Formula	Symmetry	Case	Method	Remark	Result	measured
Mg₂LaSmCu₄	P3̄m1	superlattice with 2/2 periodicity	GGA-PBEsol	-	DOS within ~0.4 eV of E_F 1.492 states/eV per atom; spin polarization near the Fermi level 59.86 %; highest spin moment of any atom 5.508 μ_B	-
Sc₂Se₃	-	isolated sheet, parallel-stacked bilayer, Se on top of Se	N12-SX	-	valence band maximum below the vacuum level 6.8 eV	-
CrFeIrPt	Pmm2	superlattice with 2/2 periodicity	r²SCAN	not the ground state	E_form -0.1 eV atom⁻¹	-
omega-phase Ti	-	-	EAM (force field)	-	V/N 18 Å3/atom	Ti (P63/mmc): volume = 17.64 Å³/atom (diffraction)